Computed values

| formula | symmetry | case | functional | remark | result | experimental value |
|---|---|---|---|---|---|---|
| Tl6SI4 | P4/mnc | neutral missing Tl atom (site 2 of 2), 44-atom cell | r²SCAN | doubtful: a missing or small moment may come from starting with too little spin, or none | calculated maximum bandgap in the neighbourhood of the Fermi energy 2.006 eV; calculated highest occupied to lowest unoccupied eigenvalue gap 0.000 eV | undoped Tl6SI4 (P4/mnc): band gap 2.04 eV (direct) |
| YLuGe2O7 | C2 | neutral O vacancy (site 2 of 4), 33-atom cell | HSE06 | - | calculated maximum bandgap in the neighbourhood of the Fermi energy 4.476 eV; calculated highest occupied to lowest unoccupied eigenvalue gap 4.476 eV | - |
| ordered SiS0.5Se1.5 | Cm | Sb replacing Si, 25% Sb | B3PW91 | - | calculated maximum bandgap in the neighbourhood of the Fermi energy 1.326 eV; calculated highest occupied to lowest unoccupied eigenvalue gap 1.147 eV; M_tot per cell 1 Bohr magnetons; maximum site-projected spin moment 0.238 Bohr magnetons | - |
| ordered Mg0.4Cd0.6Te | Cm | Hg replacing Cd (site 1 of 2), 1 in 9 | HSEsol | - | calculated maximum bandgap in the neighbourhood of the Fermi energy 1.901 eV; calculated highest occupied to lowest unoccupied eigenvalue gap 1.901 eV | Mg0.4Cd0.6Te (alloy, F-43m): band gap 2.35 eV (film, 5 K) |
| Ga2SSe2 | I41md | neutral native S interstitial, 50-atom cell | HSE06 | - | calculated maximum bandgap in the neighbourhood of the Fermi energy 2.905 eV; calculated highest occupied to lowest unoccupied eigenvalue gap 2.905 eV | - |
| post-titanite CaGe2O5 | - | vanadium replacing Ge (6-fold site), 1 in 8 | MGGAC | doubtful | calculated maximum bandgap in the neighbourhood of the Fermi energy 1.560 eV | - |
| ordered HfS0.75Se1.25 | P3m1 | Te replacing Se (site 4 of 5), 1 in 20 | rMGGAC | - | calculated maximum bandgap in the neighbourhood of the Fermi energy 0.686 eV; calculated highest occupied to lowest unoccupied eigenvalue gap 0.686 eV | - |
| Hg3Zn4S7 | I-4m2 | neutral missing S atom (site 3 of 4), 28-atom cell | HSE06 | - | calculated maximum bandgap in the neighbourhood of the Fermi energy 1.868 eV; calculated highest occupied to lowest unoccupied eigenvalue gap 1.868 eV | - |
| ordered Ga0.5Al0.5As0.75Sb0.25 | P3m1 | neutral Sb antisite on the As site (next to 1 Al and 3 Ga), 32-atom cell | HLE17 | - | calculated maximum bandgap in the neighbourhood of the Fermi energy 0.343 eV; calculated highest occupied to lowest unoccupied eigenvalue gap 0.343 eV | - |
| GeSb2Te4 | R3m | Zn replacing Ge, 1 in 4 | CAM-B3LYP | - | calculated maximum bandgap in the neighbourhood of the Fermi energy 2.715 eV; calculated highest occupied to lowest unoccupied eigenvalue gap 2.715 eV | - |
| anhydrite III (CaSO4) | P6422 | Y replacing Ca, 1 in 6 | r²SCAN | - | calculated maximum bandgap in the neighbourhood of the Fermi energy 5.990 eV; calculated highest occupied to lowest unoccupied eigenvalue gap 0.213 eV | - |
| ordered GaP0.75As0.25 | R3m | - | GW (G0W0@r²SCAN) | - | calculated maximum bandgap in the neighbourhood of the Fermi energy 1.806 eV; calculated highest occupied to lowest unoccupied eigenvalue gap 1.806 eV | GaP0.75As0.25 (alloy, F-43m): band gap 2.12 eV (300 K, indirect, single-crystal epitaxial film, optical measurement) |
| Sn5O6 | P21/c | N replacing O (site 3 of 3), 4.17% N | HSE12s | doubtful: a hybrid seldom loses a moment, so this one has probably kept a false state from its start | calculated maximum bandgap in the neighbourhood of the Fermi energy 1.657 eV; calculated highest occupied to lowest unoccupied eigenvalue gap 0.000 eV; M_tot per cell 0.000 Bohr magnetons; maximum site-projected spin moment 0.000 Bohr magnetons | - |
| SrCaAl4O8 | Imm2 | N substituting for O (site 1 of 3), 1 in 24 | r²SCAN+D3(BJ) | - | calculated maximum bandgap in the neighbourhood of the Fermi energy 2.649 eV; calculated highest occupied to lowest unoccupied eigenvalue gap 1.879 eV | - |
| Na2BeGeSe4 | I-4 | Si replacing Ge, 1 in 4 | DD-r²SCANH | - | calculated maximum bandgap in the neighbourhood of the Fermi energy 3.607 eV; calculated highest occupied to lowest unoccupied eigenvalue gap 3.607 eV | - |
| Cu2CdSnS2Se2 | C2 | Br replacing Se, 1 in 8 | HSE06 | doubtful | calculated maximum bandgap in the neighbourhood of the Fermi energy 0.472 eV | - |
| CaAl2SiO6 | Cc | Sn substituting for Al (6-fold site), 1 in 8 | HSE06 | - | calculated maximum bandgap in the neighbourhood of the Fermi energy 3.617 eV; calculated highest occupied to lowest unoccupied eigenvalue gap 1.087 eV; M_tot per cell 1 Bohr magnetons; maximum site-projected spin moment 0.225 Bohr magnetons | - |
| ordered PbS0.5Se0.25Te0.25 | P4mm | Sb replacing Te, 1 in 4 | HSE06 | - | calculated maximum bandgap in the neighbourhood of the Fermi energy 0.379 eV; calculated highest occupied to lowest unoccupied eigenvalue gap 0.000 eV | - |
| ZrRuI6 | P31m | - | HSE06+D3(BJ) | - | calculated maximum bandgap in the neighbourhood of the Fermi energy 2.178 eV; calculated highest occupied to lowest unoccupied eigenvalue gap 2.178 eV | - |
| Sn3ZnO4 | Amm2 | Ga substituting for Zn (site 1 of 2), 1 in 4 | HSE06+D3(BJ) | - | calculated maximum bandgap in the neighbourhood of the Fermi energy 0.844 eV; calculated highest occupied to lowest unoccupied eigenvalue gap 0.844 eV; M_tot per cell 1 Bohr magnetons; maximum site-projected spin moment 0.303 Bohr magnetons | - |
| Li2CaGe | Fm-3m | - | HSE06 | - | calculated maximum bandgap in the neighbourhood of the Fermi energy 0.313 eV; calculated highest occupied to lowest unoccupied eigenvalue gap 0.313 eV | - |
| Ni3Se4O10Cl2 | C2/m | Fe replacing Ni (site 1 of 2), 11.1% Fe | HSE06 | not the ground state | calculated maximum bandgap in the neighbourhood of the Fermi energy 3.303 eV; calculated highest occupied to lowest unoccupied eigenvalue gap 3.303 eV; M_tot per cell 20 Bohr magnetons; maximum site-projected spin moment 3.623 Bohr magnetons | - |
| brownmillerite Sr2In2O5 | - | - | HSE06 | - | calculated maximum bandgap in the neighbourhood of the Fermi energy 2.293 eV; calculated highest occupied to lowest unoccupied eigenvalue gap 2.293 eV | - |
| rhombohedral BaBiO3 | R-3 | K replacing Bi (site 2 of 2), 1 in 8 | BEEF-vdW | - | calculated maximum bandgap in the neighbourhood of the Fermi energy 0.255 eV; calculated highest occupied to lowest unoccupied eigenvalue gap 0.000 eV | - |